[HISS] A15 AlNb3, -1.5% [001] uniaxial strain: calculated band gap = 0.0 eV; vs lab value: unstrained AlNb3 (Pm-3n): band gap 0 eV (a metal, no gap)
[revPBE0] columbite-type O2Sn: calculated band gap = 4.0 eV; vs lab value: O2Sn (Pbcn): band gap 3.74 eV (film, optical transmission)
[DFT-PBEsol] CdPb4S4Se [No. 160]: calculated band gap = 0.4 eV
[HISS] Fe2Mn3Ni2 [No. 160]: calculated band gap = 0.0 eV
[hybrid DFT (HSE06)] YTiVIr2 [I-4m2]: calculated band gap = 0.0 eV
[DFT-PBEsol] AgSc2Zn [No. 51], +1.5% equibiaxial strain in (001), other strain components zero: calculated band gap = 0.0 eV
[LDA (VWN)] NiO6Sr2Te [No. 71], ↑↑↓: calculated band gap = 0.0 eV; vs lab value: NiO6Sr2Te (C2/m): band gap 3.71 eV (powder, 298 K, diffuse reflectance)
[hybrid DFT (HSE06)] Ru3Ti5 [No. 123], biaxial ε_∥ = +1.6%, (100) plane: calculated band gap = 0.0 eV
[hybrid DFT (HSE06)] O12Sc6W [No. 148], at 3 GPa: calculated band gap = 4.2 eV
[rev-vdW-DF2] Ge3Sc2Se3Te3 [No. 160], +3.6% equibiaxial strain in (0001), other strain components zero: calculated band gap = 0.0 eV
[DFT (r2SCAN)] Sn2Pb3Se2Te3 [R-3m]: calculated band gap = 0.3 eV
[MS1] MgNa4Se6Si2 [No. 5], -3% [100] uniaxial strain: calculated band gap = 3.4 eV; vs lab value: unstrained MgNa4Se6Si2 (C2): band gap 2.85 eV (UV-vis-NIR diffuse reflectance)
[HISS] Bi2Ga3P [No. 123], at the lattice parameters of In3PBi2: calculated band gap = 0.0 eV
[DFT (r2SCAN)] wolframite InNbO4: calculated band gap = 3.7 eV
[HSEsol] hexagonal WC [P-6m2], -0.75% biaxial strain in the (11-20) plane: calculated band gap = 0.0 eV; vs lab value: unstrained WC (P-6m2): band gap 0 eV (a metal, no gap)
[hybrid DFT (HSE06)] Ge7Si [No. 115], +1.5% [001] uniaxial strain: calculated band gap = 0.7 eV
[hybrid DFT (HSE06)] BaFePtP2 [F222]: calculated band gap = 0.0 eV
[hybrid DFT (HSE06)] Al6K [No. 221]: calculated band gap = 0.0 eV
[DFT-PBEsol] Ag3Au3O4 [R-3m], +1.2% uniaxial strain along [0001]: calculated band gap = 0.0 eV
[hybrid DFT (HSE06)] Al4ZrGeS10 [Amm2]: calculated band gap = 1.4 eV
[hybrid DFT (HSE06)] Cd2GeO4 [No. 55]: calculated band gap = 2.2 eV; vs lab value: Cd2GeO4 (amorphous): optical gap 3.4 eV
[LC-ωPBE] C14H12CoN2O10 [No. 2]: calculated band gap = 8.1 eV
[hybrid DFT (HSE06)] Cs2I6Po [No. 225]: calculated band gap = 2.3 eV
[DD-r2SCANH] CuLaOS [No. 129]: calculated band gap = 3.1 eV; vs lab value: band gap 3.1 eV (ZrCuSiAs type)
[hybrid DFT (HSE06)] AlPt2Ti [No. 123], biaxial ε_∥ = -2%, (001) plane: calculated band gap = 0.0 eV
[M06-HF] Be2Hg2MgTe5 [No. 160], at 4 GPa: calculated band gap = 6.5 eV
[DFT (r2SCAN)] FeGeHfRu [No. 216], at the lattice parameters of TiRuFeGe: calculated band gap = 0.3 eV
[hybrid DFT (HSE06)] PtTa2 [No. 139]: calculated band gap = 0.0 eV
[SG4] ClISc [No. 1], biaxial ε_∥ = +1.5%, (001) plane: calculated band gap = 0.0 eV
[r2SCANh] Cd2Hg2MgTe5 [No. 119], -1% [001] uniaxial strain: calculated band gap = 1.1 eV
[Hartree-Fock] F6Ge4O [No. 146]: calculated band gap = 11.2 eV
[r2SCANh] ZnAl4Sb4Te [R3m]: calculated band gap = 1.9 eV